First-principles data

M11-L run on RaTiO₃ (No. 221) finished: calculated band gap = 1.98 eV
GGA-PBEsol run on Ag₂B (No. 58), fixed Pd₂B cell finished: calculated band gap = 0.00 eV
ωB97X run on Na₂MgI₄ (No. 139) finished: calculated band gap = 7.31 eV
GGA-PBEsol run on B2 CoGa (No. 221), sheared by +2.25% between the [001] and [110] axes finished: calculated band gap = 0.00 eV
SOGGA11 run on V₂CGe MAX phase finished: calculated band gap = 0.00 eV [measured: band gap = 0 eV (MAX phase, a metal, no gap)]
PBEsol+DMFT run on ordered Mo₀.₁₂₅W₀.₈₇₅ (No. 123) finished: calculated band gap = 0.00 eV
HSE12s run on La₂Pd₂PBiO₂ (No. 99), at a pressure of 2.5 GPa finished: calculated band gap = 0.00 eV
GGA-PBEsol run on barium zincate (No. 166), at a pressure of 3 GPa finished: calculated band gap = 2.42 eV
N12-SX run on arsenic triselenide (No. 166), biaxially strained by +3.6% in the (0001) plane, cell otherwise fixed finished: calculated band gap = 0.64 eV [measured: unstrained As2Se3 (amorphous): optical gap = 1.73 eV (optical absorption and reflectivity)]
r²SCAN run on Lu₅TlWO₁₂ (No. 1) finished: calculated band gap = 2.79 eV
HSE run on ordered Cs₀.₅K₀.₅Li₂As₀.₅P₀.₅ (No. 25), fixed CsRbLi₄AsP cell finished: calculated band gap = 1.21 eV
HSE12s run on Al4C2SSe (I-4) finished: calculated band gap = 2.28 eV
r²SCAN run on MgGa₂S₃Se (No. 1), fixed CdGa₂S₃Se cell finished: calculated band gap = 2.97 eV
HSE run on CsMgBeCl5 (P1) finished: calculated band gap = 6.65 eV
rVV10 run on PbHg₅Se₂Te₄ (No. 8), at a pressure of 2 GPa finished: calculated band gap = 0.00 eV
GGA-PBEsol run on Pt (Fm-3m), +1% biaxial strain in the (110) plane finished: calculated band gap = 0.00 eV [measured: unstrained Pt (Fm-3m): band gap = 0 eV (a metal, no gap)]
rev-vdW-DF2 run on 2H-tungsten disulfide (No. 194), uniaxially strained by +2% along [11̄00] finished: calculated band gap = 0.93 eV [measured: unstrained WS2 (P63/mmc): band gap = 1.4 eV (bulk, indirect)]
DSH run on K3YV2O8 (P-3m1), on the lattice of K3ScV2O8 finished: calculated band gap = 7.22 eV
GGA-PBEsol run on barium gallate (No. 4) finished: calculated band gap = 3.22 eV
HSE run on ordered Sn₀.₅Ge₀.₅Se₀.₇₅Te₀.₂₅ (No. 6), uniaxial [010] strain of +4.5%, laterally clamped finished: calculated band gap = 1.09 eV
WC run on Mo₂Si (No. 129), fixed Ti₂Si cell finished: calculated band gap = 0.00 eV
LDA (VWN) run on MgAgAl4 (C2/m), +1.6% biaxial strain in the (001) plane finished: calculated band gap = 0.00 eV
HSE run on ZrSc2Pt3Pd3In3 (Imm2), +2% biaxial strain in the (100) plane, other dimensions held finished: calculated band gap = 0.00 eV
SCAN run on cubic perovskite CsMgCl3 (Pm-3m) finished: calculated band gap = 4.99 eV [measured: CsMgCl3 (P63/mmc): band gap = 8.5 eV]